compound  space group  system  method  remark  result  measured
greenockite (cadmium sulfide)  -  +2.4% biaxial strain in the (11-20) plane  Stillinger-Weber (force field)  -  volume 25.7 Å³/atom  unstrained CdS (P63mc): volume 25.12 Å³/atom (diffraction)
Au2Mg  I4/mmm  -  PBEsol  -  bulk modulus 115 GPa  -
MnSe (manganese selenide)  I-4m2, tetragonal  +1% biaxial strain in the (110) plane  SCAN  -  magnetic moment 0.00 μB/atom  -
Hf1 In2 Nb1 Si2  P-3m1, trigonal  -  PBE  -  density 8.271 g/cm³; mean distance to the nearest neighbour 2.761 Å; lattice constant a 4.792 Å; lattice constant c 5.625 Å; mean distance from the Nb site to its 14 nearest neighbours 3.047 Å  -
Al2 Ga1 N4 Y1  Pmmm, orthorhombic  -  HSE03  -  calculated band gap 2.72 eV  -
fcc chromium  -  -  ADP (force field)  -  energy relative to the bcc structure 86.17 meV/atom  -
Mg1 O4 Sc1 Y1  Aem2, orthorhombic  at 3 GPa  PBE  -  lattice constant a 5.440 Å; lattice constant b 5.417 Å; lattice constant c 11.31 Å; density 4.428 g/cm³; mean distance to the nearest neighbour 2.003 Å; shortest distance from O to its first shell of neighbours 1.960 Å  -
Cd2 Hg1 Mg2 S5  R3m, rhombohedral  -1.5% uniaxial strain along [0001]  PBEsol  -  mean transverse strain 0.475 %  -
Ge1 Hf1 O4  P321, trigonal  -  PBEsol  -  electron effective mass 0.67 m_e  -
Ge3 Mn1 S2 Se2  Imm2, orthorhombic  +3% biaxial strain in the (001) plane  PBE  -  longest distance from Mn to its first shell of neighbours 2.851 Å; strain normal to the (001) plane -0.711 %  -
Au3 Bi1 In1  P2/m, monoclinic  -  PBEsol  doubtful: the k-mesh, or the interpolation on it, may be too coarse  density of states within about 0.2 eV of the Fermi level 0.325 states/eV per atom  -
rock salt silver bromide  Fm-3m, cubic  -  GW (G₀W₀@PBE)  -  calculated band gap 1.78 eV  band gap 2.7 eV (rock-salt)
O6 Sn1 Sr1 Ti2  P4mm, tetragonal  -  PBEsol  doubtful  hole mass (harmonic mean over directions) 0.733 m_e  -
GaAlO3  R-3  +0.8% biaxial strain in the (0001) plane  PET-MAD-S 1.6+D3(BJ) (machine-learned potential)  -  volume 9.1 Å³/atom  -
Au<sub>2</sub>SO<sub>4</sub> (gold(I) sulfate)  Fddd, orthorhombic  -  r2SCAN+D4  -  volume 16.2 Å³/atom  -
In1 N4 Sc1 Y2  R-3m, rhombohedral  -  PBE0  -  calculated smallest direct gap 3.253 eV  -